BLYP predicts that cubic perovskite FeBaO3 has a net spin moment of 0.7 μB per atom. Measurements on FeBaO3 (Pm-3m) find a saturation moment per atom of 0.7 μB (cubic perovskite, powder, in a saturating field, magnetisation).
PBE+rVV10L gives NbCl5 (space group I4/m) (remark: doubtful) a directionally averaged hole effective mass (harmonic mean) of 3.026 m_0.
rSCAN gives PbTe (space group P63/mmc) (remark: doubtful: it includes the strain energy of another functional's geometry) an E_form of -0.4 eV atom⁻¹. Experiment gives PbTe (NaCl type, Fm-3m) a formation enthalpy of -16.5 kcal/mol (298 K).
PET-OMat-S (machine-learned potential) gives RuCs2Cl6 (space group Fm-3m) a bulk modulus of 10 GPa.
DFT-PBEsol gives BiInNi4 (space group F-43m) an electronic DOS in a window of about ±0.2 eV centered on the Fermi energy of 0.652 states/eV per atom and a maximum local spin moment of 0.025 μB.
DFT-r2SCAN predicts that CdZn3S3Se (space group Cm) (-0.8% biaxial strain in the (001) plane) has a theoretical minimum direct band gap of 2.083 eV.
PBE+D3(BJ) gives WS2 (space group P6_3/mmc) (under biaxial strain of +2.4% in the (0001) plane) a lattice constant a of 3.229 Å, a c-axis lattice parameter of 12.03 Å, a theoretical density of 7.581 g/cm^3, a mean NN distance of 2.424 Å, a minimum distance from S to its nearest neighbors of 2.424 Å and a maximum first-shell bond length around sulfur of 2.424 Å. Measurements on unstrained WS2 (P63/mmc) find a = 3.158, c = 12.34 Å (single crystal, X-ray diffraction). Measurements on unstrained WS2 (hexagonal, P63/mmc) find a density of 7.5 g/cm³ (298 K).
PET-OMAD-S (machine-learned potential) gives ordered W0.75Mo0.25O3 (space group I4mm) (under biaxial strain of +0.5% in the (001) plane) a mean atomic volume of 14 Å³/atom.
PBE+U gives FeHgLiF6 (space group P-31c) a mean atomic volume of 13 Å³/atom.
Stillinger-Weber (force field) gives ordered CdS0.5Se0.5 (space group P-4m2) (+1% [100] uniaxial strain) a mean atomic volume of 26 Å³/atom.
PBE+U predicts that CrCuAg6F12 (space group R-3) has a maximum local spin moment of 2.920 μB.
DFT-PBEsol gives SnZnPd2La2 (space group Pc) a lattice constant a of 5.947 Å, a length of lattice vector b of 5.868 Å, a c-axis lattice parameter of 8.601 Å, a theoretical density of 8.189 g/cm^3, a mean NN distance of 2.712 Å and a β (conventional cell) of 114.3 °.
revPBE+D3(BJ) gives β-tridymite SiO2 (space group P6_3/mmc) (shear strain of +4.5% between the [1-100] and [11-20] directions) a theoretical minimum direct band gap of 6.224 eV. When unstrained SiO2 (P42/mnm) is measured, the optical gap is 8.75 eV (single crystal, 290 K, optical absorption threshold).
DFT-HSE06 predicts that GeSi2 (space group P3m1) (under biaxial strain of -0.8% in the (11-20) plane) has a theoretical bandgap energy of 1.0 eV.
PBE+D3(BJ) gives 2H-WSe2 (space group P6_3/mmc) (+0.8% [1-100] uniaxial strain) a frequency of the lowest Γ-point optical mode (negative values denote imaginary frequencies) of 26.42 cm^-1.
DFT-PBE predicts that HfSiC2 (space group R3m) (at 6 GPa) has a frequency of the lowest Γ-point optical mode (negative values denote imaginary frequencies) of 123.2 cm^-1.
EAM (force field) predicts that PdPtNi2 (space group Cmmm) has a frequency of the lowest Γ-point optical mode (negative values denote imaginary frequencies) of 32.06 cm^-1.
AM05 predicts that Nb2LiO5 (space group Cmcm) (keeping the LiV2O5 lattice) has an electronic DOS in a window of about ±0.4 eV centered on the Fermi energy of 0.243 states/eV per atom.
DFT-PBEsol predicts that a free-standing 2D crystal of ZrSSe (+0.8% in-plane biaxial strain) (remark: doubtful) has a CBM depth below vacuum of 5.1 eV.
PBE+U gives AlCrSr2O5 (space group Ima2) a net spin moment of 0.0 μB per atom.
DFT-r2SCAN gives TaVSe5 (space group I4mm) (at 4 GPa) an electronic DOS in a window of about ±0.2 eV centered on the Fermi energy of 0.567 states/eV per atom.
DFT-r2SCAN gives AlGa2PAs2 (space group Pm) (under biaxial strain of +2% in the (001) plane) a theoretical minimum direct band gap of 1.419 eV.
MACE-MPA-0 (machine-learned potential) gives tetragonal WO3 (space group P4/nmm) a mean atomic volume of 14 Å³/atom. Experimentally, it has a volume of 13.83 Å³/atom (diffraction).
PBE+D3(BJ) gives ordered Cd0.5Hg0.5Cl0.75I1.25 (space group Pmm2) ((001)-plane biaxial strain: +3%, cell clamped out of plane) a mean NN distance of 2.725 Å, a minimum distance from Cd to its nearest neighbors of 2.543 Å and a maximum first-shell bond length around cadmium of 2.837 Å.
PET-OMAD-S+D3(BJ) (machine-learned potential) predicts that Al2SbBr (space group Cm) (remark: without LO-TO splitting) has a highest-frequency Γ mode without LO–TO splitting of 375 cm^-1.
DFT-PBEsol predicts that Ga2RhRu (space group Fm-3m) has a theoretical density of 10.68 g/cm^3, a mean NN distance of 2.589 Å, a lattice constant a of 5.978 Å and a mean Rh-site bond distance (CN = 8) of 2.589 Å.
DFT-PBE gives PdCo (space group P3m1) (under biaxial strain of +1% in the (11-20) plane) a mean atomic volume of 13 Å³/atom.
Tersoff (force field) gives wurtzite ZnO (space group P63mc) (+2% uniaxial strain along [11-20], other dimensions held) a ΔE vs. the undeformed cell of 2.693 meV atom⁻¹ and a uniaxial stress (tension positive) of 3.474 GPa.
GW (G0W0 from PBE) gives Si2N2O (space group Cmc21) (+3.6% biaxial strain in the (010) plane) a theoretical minimum direct band gap of 6.394 eV.
PBE+rVV10L predicts that rock-salt ZrN (space group Fm-3m) has a mean atomic volume of 12 Å³/atom. In the lab, it shows a volume of 11.99 Å³/atom (diffraction).
DFT-PBEsol predicts that ordered Hf0.5Zr0.5SSe (space group P-3m1) (+1% [1-100] uniaxial strain) (remark: doubtful: the gap is so narrow that the bands may be crossed or inverted) has a theoretical bandgap energy of 0.1 eV.
MACE-MPA-0 (machine-learned potential) predicts that Al2YLaO6 (space group P3m1) has a frequency of the lowest Γ-point optical mode (negative values denote imaginary frequencies) of -120.7 cm^-1.